| Formula | Space group | System | Functional | Result | experimental value |
|---|---|---|---|---|---|
| Ba2SiSe3S | #11 | - | diffusion Monte Carlo on cohesion (with LDA's fixed nodes, against r2SCAN+rVV10) | diffusion Monte Carlo correction to the cohesive energy -0.19 eV/atom | - |
| Nd5Hf3N8 | R-3m | - | r²SCAN | density ρ 9.70 g cm⁻³; energy relative to the most stable decomposition products 41 meV per atom; density of states at the Fermi level 0.22 per eV per atom | - |
| Sr(OH)Cl | #186 | (20-21) slab | r²SCAN | γ_surf 0.48 J m⁻² | - |
| Ba2PCl | #166 | - | r²SCAN | mean atomic volume 35.6 Å3/atom | volume = 35.15 Å³/atom (diffraction) |
| Mn3Fe4 | #139 | - | r2SCAN+DMFT at 600 K with a fixed double counting, paramagnetic | DMFT-calculated electronic gap of the paramagnet 0.0 eV; largest unscreened (instantaneous) local moment along one axis within DMFT 3.26 Bohr magnetons; long-lived local magnetic moment (DMFT) 2.89 Bohr magnetons | - |
| shcherbinaite (V2O5) | - | - | PBEsol+DMFT at 600 K, paramagnetic | largest unscreened (instantaneous) local moment along one axis within DMFT 1.46 Bohr magnetons; largest PM-state long-lived site magnetic moment along one axis calculated with DMFT 0.00 Bohr magnetons; paramagnetic bandgap Eg calculated with DMFT 2.81 eV | optical gap = 2.3 eV (orthorhombic layered (Pmmn), single crystal, 300 K, transmission EELS) |
| MgZn3S4 | I-42m | - | HSEsol | mean atomic volume 20.0 Å3/atom | - |
| Pb2ScSbO6 | #44 | (211) slab | r²SCAN | γ_surf 1.10 J m⁻² | - |
| Ge3As2Te6 | #166 | - | r2SCAN+rVV10 | theoretical E_gap 0.22 eV | - |
| LiMnH3 | #59 | - | the RPA on a reaction (on r2SCAN's orbitals) | mean ΔE_RPA for complete H2 loss 0.54 eV per molecule | - |
| CdAl4As4S | #160 | - | r2SCAN+rVV10 | bulk modulus B 74 GPa | - |
| NiB4 | R-3m | - | r²SCAN | density ρ 4.65 g cm⁻³; energy relative to the most stable decomposition products 65 meV per atom; cohesive energy of the solid 5.92 eV/atom; density of states at the Fermi level 0.16 per eV per atom | - |